GdAgPb (P6₃/mmc) was studied in PET-OMat-S (machine-learned potential), where its bulk modulus B0 equals 56 GPa.
In the lab, NbAs (tetragonal, I41md) shows a bulk modulus of 179.6 GPa (powder, 300 K, high-pressure XRD). Within PBE, NbAs (P6₃/mmc) is found to have a bulk modulus B0 of 154 GPa.
ordered Sn₀.₂₅Ge₀.₁₂₅Si₀.₆₂₅ (Cm) was studied in GFN1-xTB (tight binding), where its bulk modulus B0 equals 53 GPa.
ordered Ba₀.₅Sr₀.₅HfO₃ (Fm3̄m) was studied in SevenNet-0 (machine-learned potential), where its bulk modulus B0 equals 165 GPa.
When Ge (Fd-3m) is measured, the bulk modulus is 75 GPa (diamond, 300 K). diamond-cubic Ge was studied in r²SCAN+rVV10, where its bulk modulus B0 equals 75 GPa.
ZnTiCSe (R3m) (in the ZnTiCS lattice) was studied in SevenNet-l3i5 (machine-learned potential), where its bulk modulus B0 equals 62 GPa.
ZrSiC2 (P63mc) was studied in PET-OMAD-S (machine-learned potential), where its bulk modulus B0 equals 158 GPa.
Within PBEsol, SnSi₂ (P3m1) is found to have a bulk modulus B0 of 68 GPa.